tetragonal CuW$_4$ in No. 139 by DFT (PBEsol) => elastic modulus C$_{33}$ 444.0 GPa, elastic modulus C$_{44}$ 113.1 GPa, Drude ħω_p (rms average over x, y and z) 3.701 eV, unscreened plasma energy in the basal plane 3.695 eV, Drude ħω_p (c-axis component) 3.714 eV, directionally averaged resistivity–mean free path product 12.13 10⁻¹⁶ Ω m²
trigonal Mo$_3$S$_5$Se in No. 156 by r2SCAN+D3(BJ)-ATM => electron effective mass 0.62 m_0
rock-salt InN in No. 225, (110) in-plane biaxial strain of -0.8% by DFT-LDA => strain energy E$_s$ 2.173 meV/atom, average of the two in-plane principal stresses (tension taken as positive) -3.234 GPa
YAgSSe in Cmm2, +1.5% uniaxial strain along [010] by r2SCAN meta-GGA (remark: without LO-TO splitting) => highest phonon wavenumber at q = 0 (without LO–TO splitting) 300 cm-1
triclinic Au$_2$Rb$_5$CsC$_8$N$_8$ in No. 1 by HSE06 hybrid DFT => V/N 24 Å³/atom
orthorhombic AlInPAs in No. 25 by r2SCAN meta-GGA => transverse elastic wave velocity in the polycrystal 3.024 km/s, Debye temperature from elastic constants 346.7 K
rhombohedral ZnAuSrBa in No. 160 by DFT (PBEsol) => directionally averaged resistivity–mean free path product 18.09 10⁻¹⁶ Ω m², basal-plane resistivity scaling figure of merit (ρ$_{0λ}$) 15.99 10⁻¹⁶ Ω m², ρ$_0$ × λ (∥ c) 24.53 10⁻¹⁶ Ω m², VRH Poisson's ratio 0.331, longitudinal wave velocity of the polycrystalline aggregate 2.306 km/s, transverse elastic wave velocity in the polycrystal 1.159 km/s
cubic ordered Mg$_{0.75}$Cd$_{0.25}$Te in No. 215, uniaxial [111] strain of -0.5% by DFT (PBEsol) => lowest zone-center optical phonon frequency (negative if imaginary) 38.96 cm-1, Tr(κ$_L$)/3 at 300 K 5.362 W m⁻¹ K⁻¹, κ$_L$ (⊥ c, 300 K) 5.385 W m⁻¹ K⁻¹, κ$_L$ along the c axis at 300 K 5.316 W m⁻¹ K⁻¹, average κ$_L$ at 300 K (isotopically pure) 5.463 W m⁻¹ K⁻¹
orthorhombic Zn$_2$Pt$_4$ScYSr$_2$ in No. 21 by PET-MAD-S 1.6 (machine-learned potential) => formation energy -1.0 eV/atom
Na3WO3F3 in R3, +1.2% uniaxial strain along [0001] by HSE06 hybrid DFT => calculated bandgap energy 6.2 eV
orthorhombic BrF$_5$ in No. 36 by r2SCAN+D3(BJ) => lattice constant a 6.359 Å, b 7.143 Å, unit-cell edge length c 7.831 Å, calculated density 3.266 g/cm³, average nearest-neighbor distance 1.769 Å, shortest center-to-vertex distance in the F coordination polyhedron 1.717 Å; vs measured: density = 3.09 g/cm³ (212 K)
trigonal Mn$_2$LaSb$_2$ in No. 164 by DFT (PBEsol) (remark: without LO-TO splitting) => highest phonon wavenumber at q = 0 (without LO–TO splitting) 224 cm-1
cubic ScSr$_2$PO$_6$ in No. 225 by DFT (PBEsol) => incompressibility 184 GPa
cubic Mo$_3$Ti in No. 225 by r2SCAN meta-GGA => intrinsic resistivity at 300 K 9 μΩ·cm
tetragonal Mg$_2$Ni$_3$W in No. 123 by r2SCAN meta-GGA => lattice constant a 2.739 Å, unit-cell edge length c 10.71 Å, calculated density 8.448 g/cm³, average nearest-neighbor distance 2.612 Å, mean nearest-neighbour (NN) distance of magnesium for a coordination number of 12 2.679 Å
tetragonal GaMnV in No. 107 by LAK (remark: doubtful: it includes the strain energy of another functional's geometry) => formation energy 0.1 eV/atom
V3Sn in P4/mmm by AM05 => electronic DOS in a window of about ±0.2 eV centered on the Fermi energy 0.897 states/eV per atom, average v$_F$ 2.379 10⁵ m/s
orthorhombic V$_2$O$_5$ in No. 59, using the Ta$_2$O$_5$ cell parameters by DD-r2SCANH => calculated lowest direct bandgap 2.521 eV; vs measured: unstrained V2O5 (Pmmn): smallest direct gap = 2.3 eV (powder, diffuse reflectance)
trigonal MoTiP$_2$ in No. 164 by HISS => lowest zone-center optical phonon frequency (negative if imaginary) 235.1 cm-1
trigonal K$_3$HCl$_2$ in No. 164 by HSE06+BSE => lowest direct exciton binding energy 1.637 eV, first bright exciton energy E$_X$ 3.641 eV, real part of the complex refractive index at 589 nm with excitonic effects 1.779
monoclinic TaLaPbSrO$_6$ in No. 8 by r2SCAN meta-GGA => electron effective mass 0.92 m_0
rhombohedral Sc$_2$LuF$_9$ in No. 148 by PET-MAD-S 1.6 (machine-learned potential) => formation energy -4.2 eV/atom
triclinic Mo$_2$W$_2$SeS$_7$ in No. 1 by HSE06+D3(BJ) => formation energy -1.0 eV/atom
GeAs2S4 in R-3m by r2SCAN+rVV10 => calculated density 4.147 g/cm³, average nearest-neighbor distance 2.553 Å, lattice constant a 3.655 Å, unit-cell edge length c 36.41 Å, average distance from the As site to its 6 nearest neighbors 2.599 Å